We ran WC on the (11-20) ferroelectric TaLiO3 surface (10.4 Å thin film) and found that its electron affinity is 3.3 eV.
We ran rev-vdW-DF2 on a two-dimensional crystal of ordered Hf0.5Zr0.5Se2 in C2/m (1-layer slab) and found that its electron affinity is 5.3 eV.
We ran GGA-PBEsol on the (11-20) ordered Ga0.5Al0.5As0.75Sb0.25 surface in R3m (6.1 Å thin film) and found that its electron affinity is 5.0 eV.
When the (100) theta-Al2O3 surface (17.4 Å thin film) is calculated with WC, the electron affinity is 2.8 eV. As measured, Al2O3 (phase not stated) has an electron affinity of 1 eV.
We ran PBE+D4 on the (001) surface of KF in Fm-3m (13.6 Å film) and found that its electron affinity is 0.6 eV.
When the (001) B1 PbTe surface (9.7 Å thin film) is calculated with LDA, the electron affinity is 4.0 eV. As measured, PbTe (Fm-3m) has an electron affinity of 4.6 eV.
When a two-dimensional crystal of WSSe in P-3m1 (2L) is calculated with LDA, the electron affinity is 3.3 eV.
When the (010) Si3GeSn2 surface in Imm2 (H-capped slab of thickness 8.3 Å) is calculated with GGA-PBEsol, the electron affinity is 3.8 eV.
When the (100) surface of Mg3F2Br4 in I4/mmm (3.9 Å film) is calculated with GGA-PBE, the electron affinity is 4.3 eV.
We ran PBE+D3(BJ) on a two-dimensional crystal of indium selenide (InSe) in R3m (3L) and found that its electron affinity is 4.6 eV. When InSe (layered, R3m) is measured, the electron affinity is 4.45 eV (few layers).
When a (001) slab of chlorargyrite (AgCl) (8.4 Å thin film) is calculated with PBE+D3, the electron affinity is 4.4 eV. As measured, AgCl (Fm-3m) has an electron affinity of 3 eV.
We ran AM05 on the (11-20) surface of CuPt-ordered InGaSb2 in R3m (11.4 Å film) and found that its electron affinity is 4.0 eV.
We ran HSE06@PBE on the (110) cubic BAs surface in F-43m (20.4 Å thin film) and found that its electron affinity is 4.4 eV.
When the (001) monoclinic ZrO2 surface in P21/c (5.2 Å thin film) is calculated with HSE06@PBE, the electron affinity is 2.4 eV. Measurements on ZrO2 (phase not stated) find an electron affinity of 2.07 eV.
We ran optB86b-vdW on the (010) monoclinic KO3Cl surface (11.2 Å thin film) and found that its electron affinity is 1.8 eV.
We ran GGA-PBEsol on the (11-20) surface of wurtzite ZnSe in P63mc (6.0 Å film) and found that its electron affinity is 3.6 eV. Measurements on ZnSe (cubic, F-43m) find an electron affinity of 4.09 eV.